| formula | symmetry | system | method | remark | result | measured |
|---|---|---|---|---|---|---|
| Ta<sub>5</sub>Cr intermetallic | C2/m | +1% uniaxial strain along [001] | r²SCAN | - | volume 17.1 Å³ per atom | - |
| BeZn4S4Te | R3m | -2.4% uniaxial strain along [11-20] | HSE06 | - | computed smallest direct gap 0.944 eV; energy relative to the unstrained cell 3.359 meV/atom; uniaxial stress, positive in tension -2.223 GPa | - |
| IrRu<sub>3</sub> intermetallic | P6<sub>3</sub>/mmc | - | HISS | - | density of states within about 0.2 eV of the Fermi level 0.636 states/eV per atom | - |
| BaLa2Se3 | P-3m1 | - | PET-MAD-S 1.6 (machine-learned potential) | - | formation energy -2.30 eV per atom | - |
| high-pressure clinoenstatite (magnesium metasilicate) | - | at 8 GPa | r²SCAN | without LO-TO splitting | highest zone-center phonon frequency 1110 cm⁻¹ | MgSiO3 (R-3) at ambient pressure: highest zone-centre phonon 802 cm⁻¹ (powder, 293 K, Raman spectroscopy) |
| zircon-type lanthanum vanadate | - | +3% uniaxial strain along [001], other dimensions held | HSE06 | - | computed smallest direct gap 4.487 eV | - |
| stannite Ag<sub>2</sub>CdSnSe<sub>4</sub> | - | - | HISS | - | computed band gap 1.20 eV | - |
| mercury(II) cyanamide | P2<sub>1</sub>/c | +1.2% uniaxial strain along [001] | DD-RSH-CAM | - | computed smallest direct gap 4.273 eV | - |